First-principles data

Task: estimate the DFT (PBEsol) result for V2TaNb2C5 (C2/m).
Answer: density of states within about 0.4 eV of the Fermi level 0.411 states/eV per atom

Q: What does AM05 give for Sc3In3TiSe8 (R-3m) (remark: doubtful: it includes the strain energy of another functional's geometry)?
A: The formation energy is -1.22 eV per atom.

Q: What does vdW-DF3-opt2 give for a Hf dopant on a Ti site (site 1 of 2) in Ti2VMoC4 (R3m) (substitution level 1/8) (remark: doubtful: it includes the strain energy of another functional's geometry)?
A: The substitution energy is 0.18 eV.

Task: estimate the PET-MAD-S 1.6 (machine-learned potential) result for the (100) surface of BaZn2AlSn (I4mm) (11.5 Å film).
Answer: surface energy 0.78 J/m²

Task: estimate the HSE06 hybrid DFT result for Pt substituting for Ir in SrIrZn2 (R3m) (1 in 8) (remark: doubtful).
Answer: density of states within about 0.4 eV of the Fermi level 0.371 states/eV per atom

Task: estimate the HSE06 hybrid DFT result for the PdNi5(10-10) surface (P-62m) (15.1-Å-thick slab).
Answer: magnetic moment 0.80 μB per atom

Task: estimate the DFT-LDA result for rhombohedral Sb2Te3.
Answer: calculated gap between filled and empty levels 0.065 eV

Task: estimate the DFT (PBEsol) result for BaScIrO6 (P312).
Answer: magnetic moment 0.22 μB per atom

Task: estimate the PET-OMat-S (machine-learned potential) result for Y2ZrAs3 (I4/mmm).
Answer: lowest optical phonon at the zone centre (negative if imaginary) 78.69 cm⁻¹

Task: estimate the DFT (PBEsol) result for the Nb3V4Sn2(11-20) surface (P-3m1) (6.7-Å-thick slab).
Answer: surface energy 2.17 J/m²

Q: What does r²SCAN+D3(BJ) give for the MgLuAlO4(11-20) surface (R3m) (8.4-Å-thick slab)?
A: The ionization energy is 5.54 eV.

Task: estimate the r2SCAN meta-GGA result for alpha′-Ag3In (Pm-3m).
Answer: volume 18.4 Å³ per atom
When it is measured, the volume is 17.79 Å³/atom (diffraction).

Task: estimate the HSE06 hybrid DFT result for Ag3AuSn4Sb4 (P-43m).
Answer: formation energy 0.09 eV per atom

Q: What does EAM (force field) give for TaW6 (I4/mmm)?
A: The elastic constant C44 is 148.5 GPa, the Poisson's ratio (Hill average) is 0.289, the longitudinal speed of sound in a polycrystal is 5.023 km/s, the transverse speed of sound in a polycrystal is 2.735 km/s and the elastic Debye temperature is 359.8 K.

Task: estimate the r²SCAN+rVV10 result for the Y2Ni2Sn(010) surface (Immm) (11.1-Å-thick slab).
Answer: work function 3.90 eV

Task: estimate the DFT (PBEsol) result for LaCoSnN (P4/nmm).
Answer: volume 17.6 Å³ per atom

Q: What does HISS give for a Ge dopant on a Ga site in TiCoPdGa (I-4m2) (substitution level 1/8)?
A: The density of states within about 0.4 eV of the Fermi level is 0.306 states/eV per atom.

Q: What does GFN1-xTB (tight binding) give for Ge10SiC (Cm)?
A: The density of states within about 0.4 eV of the Fermi level is 0.107 states/eV per atom.

Q: What does DFT (PBEsol) give for Ta2MnRu (P4/mmm)?
A: The volume is 14.6 Å³ per atom.

Task: estimate the r²SCAN+rVV10 result for an I dopant on a Se site (3-fold site) in As2SSe2 (C2/m) (substitution level 1/12) (remark: doubtful: it includes the strain energy of another functional's geometry).
Answer: substitution energy 0.22 eV

Q: What does DFT (PBEsol) give for In6GaPAs6 (Cm)?
A: The calculated gap between filled and empty levels is 0.000 eV.

Task: estimate the PET-MAD-S 1.6 (machine-learned potential) result for a neutral Y vacancy defect (site 1 of 2) in Y3Au7Ga4 (P-1) (pure-element reservoirs, 28-atom supercell).
Answer: formation energy 3.12 eV

Task: estimate the PET-OMat-S (machine-learned potential) result for Zr3TaW8 (P3m1).
Answer: bulk modulus 209 GPa

Task: estimate the rVV10 result for a Br dopant on a Se site in skippenite (Bi2Se2Te) (R-3m) (substitution level 1/14).
Answer: calculated widest gap near the Fermi level 0.555 eV and calculated gap between filled and empty levels 0.000 eV
Measurements on undoped Bi2Se2Te (alloy, R-3m) find a band gap of 0.25 eV (ARPES at 10-80 K).

Task: estimate the DFT (PBEsol) result for WRu2Si (P4/mmm).
Answer: volume 13.3 Å³ per atom

Q: What does MACE-MPA-0 (machine-learned potential) give for I substituting for Se (site 5 of 5) in Mg3Cd3Se5Te (P3m1) (1 in 20)?
A: The substitution energy is 0.94 eV.

Q: What does r²SCAN+rVV10 give for the Au5In2Sb2(11-20) surface (P-3m1) (8.2-Å-thick slab) (remark: doubtful: the cells may differ in a second way, such as a distortion that only some of them made, so their differences needn't come from the stated change)?
A: The work function is 4.38 eV.

Q: What does r²SCAN50 give for CsRbH2BrCl3 (C2)?
A: The calculated band gap is 8.56 eV.

Task: estimate the r2SCAN meta-GGA result for a neutral vanadium vacancy defect (10-fold site) in ZrTiV2Si8 (P1) (36-atom supercell).
Answer: mean outward shift of the defect site's first shell of neighbours -0.084 Å and largest shift of a host atom 0.160 Å

Q: What does r2SCAN meta-GGA give for a vanadium dopant on a Ta site in TaNi (P4/nmm) (substitution level 1/16)?
A: The substitution energy is 0.34 eV.

Q: What does HSE06 hybrid DFT give for a Te dopant on a Ti site in cubic SrTiO3 (substitution level 1/7)?
A: The calculated gap between filled and empty levels is 1.867 eV.

Task: estimate the MS1 result for the AgInBi(100) surface (Immm) (8.3-Å-thick slab).
Answer: work function 4.08 eV